{"formula": "monoclinic BaSr7Zn4S12", "sg": "Pm, #6", "xc": "PBE", "hole mass (harmonic mean over directions) [m_e]": 0.714, "energy of mixing from Sr2ZnS3 and Ba2ZnS3 in the Pnma structure [meV/atom]": 1.073}
{"formula": "tetragonal Fe3CuCo4Mn4Ni4", "sg": "I4mm, #107", "xc": "PBE", "net magnetic moment [μB per atom]": 1.95}
{"formula": "beta-silicon nitride", "case": "C dopant on a N site (C(N)) (site 2 of 2), 1 in 16", "xc": "HSE06@PBE", "theoretical widest gap near the Fermi level [eV]": 2.428, "theoretical gap between filled and empty levels [eV]": 1.716, "net spin moment of the cell [μB]": 1, "largest spin moment on one atom [μB]": 0.228, "experimental value": "undoped Si3N4 (amorphous): band gap 5.0 eV (approximate value)"}
{"formula": "hexagonal NbPbS2", "sg": "P63/mmc, #194", "case": "Te dopant on a S site (Te(S)), 1 in 16", "xc": "PBE", "density of states within about 0.4 eV of the Fermi level [states/eV per atom]": 0.342}
{"formula": "orthorhombic perovskite barium metaplumbate", "xc": "SevenNet-0 (machine-learned potential)", "volume [Å³ per atom]": 16.5, "experimental value": "volume 15.44 Å³/atom (diffraction)"}
{"formula": "hexagonal SnMoS4", "sg": "P-6m2, #187", "case": "In dopant on a Sn site (In(Sn)), 25% In", "xc": "PBE+D3(BJ)", "lattice constant a [Å]": 3.356, "lattice constant c [Å]": 11.96, "mean distance from the doped site to its 6 nearest neighbours [Å]": 2.573, "change in volume per atom [%]": 0.035}
{"formula": "2H-tungsten diselenide", "sg": "P63/mmc, #194", "case": "neutral native Se interstitial (Se(i)), under +0.5% of biaxial strain in the (0001) plane, 24-atom cell, W-rich", "xc": "r2SCAN", "remark": "doubtful: it includes the strain energy of another functional's geometry", "formation energy [eV]": 5.38}
{"formula": "hexagonal LiCdSn", "sg": "P63/mmc, #194", "xc": "PET-MAD-S 1.6 (machine-learned potential)", "volume [Å³ per atom]": 22.3}
{"formula": "monoclinic SnGeSi", "sg": "C2/m, #12", "case": "(001) slab, 10.6 Å film, hydrogen-capped", "xc": "PBEsol", "distance between the film's outermost nuclei other than H [Å]": 10.12, "shortest distance between two atoms other than H [Å]": 2.343}
{"formula": "rhombohedral Si2CGe", "sg": "R3m, #160", "case": "P dopant on a Ge site (P(Ge)), 1 in 7", "xc": "PBE", "substitution energy [eV]": -0.88}
{"formula": "rhombohedral VTaC2", "sg": "R-3m, #166", "case": "(11-20) slab, 7.7 Å film", "xc": "r2SCAN", "theoretical band gap [eV]": 0.00}
{"formula": "trigonal HfSn2S5Se", "sg": "P3m1, #156", "xc": "r2SCAN+rVV10", "theoretical widest gap near the Fermi level [eV]": 1.046, "theoretical gap between filled and empty levels [eV]": 1.046}